Benchmark for C5H12N2O (C2/c)

### Volume
| source | value | notes |
|---|---|---|
| r2SCAN+rVV10 | 7.49 Å³/atom | calculated |
| measured | 8.28 Å³/atom | 200 K, diffraction |